Computed values

We ran MS0 on CrPt4 (I4/m) (remark: not the ground state) and found that its magnetization M is 0.47 μB/atom. We ran DFT (PBEsol) on Co4Si (I4/m) (spins 120° spiral) and found that its magnetization M is 0.00 μB/atom. When CrTe2 (#58) is calculated with v2-sregTM (remark: not the ground state), the magnetization M is 0.00 μB/atom. In experiments on CrTe2 (P-3m1), the saturation moment per atom is 0.7 μB (magnetisation). When RuMn (#123) is calculated with MVS, the magnetization M is 0.00 μB/atom. We ran r2SCAN meta-GGA on Ni2Mo3O8 (P63mc) (+1% uniaxial strain along [0001]) (remark: doubtful: a label or description may not fit the structure that was computed) and found that its magnetization M is 0.31 μB/atom. When PbPr2Sc2O7 (#139) is calculated with DFT (PBEsol), the magnetization M is 0.33 μB/atom. When SrCa3V2O8 (#38) is calculated with r2SCAN meta-GGA, the magnetization M is 0.14 μB/atom. When Mn2CuAu3 (#65) (under +3.6% shear between [001] and [100]) is calculated with DFT (PBEsol), the magnetization M is 0.00 μB/atom.